Simulation summary

Crystal  Space group  System  Functional  Remark  Result  experimental value
ThCr2Si2-type BaRu2As2(101) slab  -  slab thickness = 11.8 Å  DFT (PBEsol)  -  average nearest-neighbor distance 2.592 angstrom; z_max − z_min of the slab's atomic positions 10.62 angstrom; shortest interatomic distance d_min 2.364 angstrom  -
In2O3  Pbcn  Ga substituting for In, 12.5% Ga  DFT (PBEsol)  -  lattice parameter a 7.921 angstrom; cell length b 5.454 angstrom; lattice parameter c 5.550 angstrom; average distance from the impurity site to the 6 nearest atoms 2.049 angstrom; volumetric strain based on volume per atom -3.180 %  -
Al2Ga2TeSeS2  -  sheet  HSE06@PBE  doubtful  CBM depth below vacuum 3.8 eV  -
In4AlP5  R3m  (11-20) surface, 6.1 Å film  DFT (PBEsol)  -  CBM depth below vacuum 4.8 eV  -
CrTaN2(010) slab  Cm, #8  slab thickness = 4.1 Å  DFT (PBEsol)  not the ground state  WF 3.7 eV  -
ZrAsBr  P3m1, #156  sheet, 1L nanosheet  optB88-vdW  -  formation energy per atom -1.0 eV atom⁻¹  -
Sr2TiSnO6(100) slab  I4/m, #87  slab thickness = 11.3 Å  DFT (PBEsol)  -  CBM depth below vacuum 3.8 eV  -
Hf2ZrSe6  P-31m, #162  sheet, 2 layers thick  r2SCAN+D3(BJ)-ATM  -  cleaving energy 0.3 J/m2  -
Ga4ScAl3P8  Fmm2, #42  -  DFT (PBE)  doubtful: it includes the strain energy of another functional's geometry  excess enthalpy over a mechanical mixture of P-4m2 GaAlP2 and P-4m2 GaScP2 18.16 meV/atom  -
Pd2SnGe  Pmn21  (100) surface, 3.6 Å film  DFT (PBE)  doubtful  DOS near E_F (about ±0.2 eV) 0.777 states/eV per atom  -
InGaSb2  P3m1, #156  -  DFT (PBEsol)  -  formation energy per atom -0.1 eV atom⁻¹  -
petříčekite (CuSe2)  -  (010)-oriented surface, slab thickness = 12.5 Å  DFT (PBEsol)  doubtful: it includes the strain energy of another functional's geometry  surface energy γ 0.4 J/m2  -
GaAl4Sb5(010) slab  Imm2, #44  slab thickness = 10.9 Å  DFT-LDA  -  ionization potential (IP) 5.0 eV  -
TiMo4(010) slab  Fmmm, #69  slab thickness = 6.8 Å  EAM (force field)  -  surface energy γ 2.0 J/m2  -
TaZrS4  P2/m, #10  -  DFT (PBE)  -  DOS near E_F (about ±0.2 eV) 0.343 states/eV per atom  -
MgCdTiSnO6  R3, #146  -  DFT (PBEsol)  -  density ρ 5.733 g/cm³; average nearest-neighbor distance 2.001 angstrom; lattice parameter a 5.291 angstrom; lattice parameter c 14.31 angstrom; average nearest-neighbor distance around Cd (CN = 6) 2.330 angstrom; average nearest-neighbor distance around Mg (CN = 6) 2.128 angstrom  -
NaLaOSe  R3m, #160  neutral Na-site vacancy (V_{Na}), 28-atom host supercell, chemical potentials taken from the elemental phases  DFT (PBE)  -  defect formation enthalpy ΔH_f 2.2 eV  -
Ta3W5  Pmmm  -  PET-OMat-S (machine-learned potential)  -  average volume per atom 17 Å^3/atom  -
PbGeO3  C2/m, #12  neutral H interstitial defect (H_{i}), 30-atom host supercell, chemical potentials taken from the elemental phases  WC  doubtful: it includes the strain energy of another functional's geometry  defect formation enthalpy ΔH_f 0.0 eV  -
Sn2Si9Ge  Fmm2, #42  -  r2SCAN meta-GGA  -  formation energy per atom 0.2 eV atom⁻¹  -
Zn5SSe3Te(010) slab  Imm2, #44  slab thickness = 6.0 Å  DFT (PBE)  -  ionization potential (IP) 5.1 eV  -
Cu3Al  P4/mmm, #123  neutral antisite Cu on the Al sublattice (Cu_{Al}), 32-site supercell  DFT (PBE)  -  DOS near E_F (about ±0.4 eV) 0.316 states/eV per atom  -
CrNbO4(100) slab  I-4m2, #119  slab thickness = 7.7 Å  r2SCAN meta-GGA  -  average nearest-neighbor distance 1.901 angstrom; z_max − z_min of the slab's atomic positions 6.392 angstrom; shortest interatomic distance d_min 1.802 angstrom  -
BiSbSe2Te  R3m, #160  sheet, 3 layers thick  PBE+D3(BJ)  -  computed VBM–CBM gap 0.5 eV  bulk BiSbSe2Te (alloy, R-3m): band gap = 0.16 eV (300 K, onset of infrared transmittance)
GeSi2N4  Imma, #74  S-on-N substitution (S_{N}) (next to 1 Ge and 3 Si), 1/16 substitution  r2SCAN+D3(BJ)  -  ΔE_sub 4.2 eV  -
KFe2As2  I4/mmm, #139  -  CHGNet 0.3.0 (machine-learned potential)  -  average volume per atom 20 Å^3/atom  -
InGaO3(0001) slab  R-3, #148  slab thickness = 14.1 Å  PBE0@PBE  -  computed VBM–CBM gap 4.1 eV  bulk InGaO3 (β-Ga2O3 type, C2/m): band gap = 3.3 eV (approximate)
ZrSi2  Cmcm  (110) surface, 7.1 Å film  DFT-LDA  -  computed VBM–CBM gap 0.0 eV  bulk ZrSi2 (Cmcm): band gap = 0 eV (metallic, no gap)
In3GaSe4  Cm, #8  sheet, 1L nanosheet  DFT-LDA  doubtful  ionization potential (IP) 6.1 eV  -
RbAsF6  R-3  (11-20) surface, 11.4 Å film  DFT (PBEsol)  -  ionization potential (IP) 9.4 eV  -
WMo  -  (001) film, ~10 Å thick ({211} of the parent cubic lattice), outermost W replaced by V  DFT (PBEsol)  -  WF 4.0 eV  -
CoCuSn2(11-20) slab  P-3m1, #164  slab thickness = 4.0 Å  DFT (PBEsol)  -  magnetic moment 0.1 μB per atom  -